Experimentally, LaPd2As2 (I4/mmm) has a Debye temperature of 261 K (ThCr2Si2 type, collapsed tetragonal, calorimetric). When LaPd2As2 (lanthanum palladium arsenide) in I4/mmm, #139 is calculated with PBE, the vL is 4.25 km s⁻¹, the transverse sound velocity is 2.08 km s⁻¹ and the θD is 256 K.
When monoclinic dicopper tin trisulfide is calculated with vdW-DF3-opt2, the theoretical band gap Eg is 0.0 eV.
Experiment gives CuO (C2/c) a volume of 10.13 Å³/atom (diffraction). When monoclinic copper monoxide in C2/c, #15 is calculated with AM05, the average volume per atom is 11 Å³/atom.
As measured, GaS (P63/mmc) has a C33 of 36.4 GPa (β, neutron scattering), a C44 of 13.3 GPa (β, neutron scattering) and a C66 of 44.3 GPa (Brillouin scattering by Polian et al.). When β-GaS in P63/mmc is calculated with OFR2, the elastic constant C33 is 16.5 GPa, the elastic constant C44 is 6.1 GPa and the elastic constant C66 is 42.8 GPa.
In the lab, KCl (Fm-3m) shows a shear modulus of 10.2 GPa (polycrystal, 99% dense), a Young's modulus of 24.25 GPa (NaCl structure, polycrystal, 298 K, Voigt-Reuss-Hill average of single-crystal constants, from single-crystal elastic constants), a Poisson's ratio of 0.29 (rocksalt), a C11 of 40.3 GPa (300 K) and a C12 of 6.9 GPa (sylvite, single crystal, 298 K). When rock-salt KCl in Fm-3m is calculated with r2SCAN+D4, the modulus of elasticity in shear (isotropic) is 10.7 GPa, the polycrystalline Young's modulus E is 27.2 GPa, the isotropic Poisson's ratio is 0.272, the elastic constant C11 is 48.4 GPa, the elastic constant C12 is 5.7 GPa and the elastic constant C13 is 5.7 GPa.
We ran BLYP on calcite-type FeBO3 in R-3c (remark: in its own antiferromagnetic order) and found that its net magnetization is 0.0 μB/atom.
We ran r2SCANh on alpha-copper indium selenide and found that its elastic constant C33 is 82.4 GPa, its elastic constant C44 is 34.5 GPa and its elastic constant C66 is 33.9 GPa.
In the lab, CaCO3 (R-3c) shows an electronic permittivity of 2.63 (in the basal plane, infrared reflectance). When aragonite (calcium carbonate) is calculated with LDA, the ε∞ is 3.03.
When Sn4As3 (tin arsenide) in R-3m, #166 is calculated with BLYP, the ΔEf is 0.0 eV per atom.
In the lab, SnSe (Pnma) shows a shear modulus of 16 GPa (α), a Young's modulus of 39 GPa (α) and a Poisson's ratio of 0.22 (α). When alpha-SnSe in Pnma is calculated with RPBE, the modulus of elasticity in shear (isotropic) is 7.45 GPa, the polycrystalline Young's modulus E is 17.5 GPa, the isotropic Poisson's ratio is 0.173, the elastic constant C11 is 7.4 GPa, the elastic constant C12 is -0.4 GPa and the elastic constant C13 is 2.4 GPa.
As measured, ZrB2 (P6/mmm) has a volume of 10.18 Å³/atom (diffraction). We ran vdW-DF3-opt2 on AlB2-type zirconium boride and found that its average volume per atom is 10 Å³/atom.
Experiment gives Ti3O5(OH)2 (layered trititanate, C2/m) a band gap of 3.65 eV (nanostructure, UV-vis diffuse reflectance). We ran optB88-vdW on Ti3O5(OH)2 (protonated trititanate) in C2/m, #12 and found that its theoretical smallest direct gap is 3.13 eV.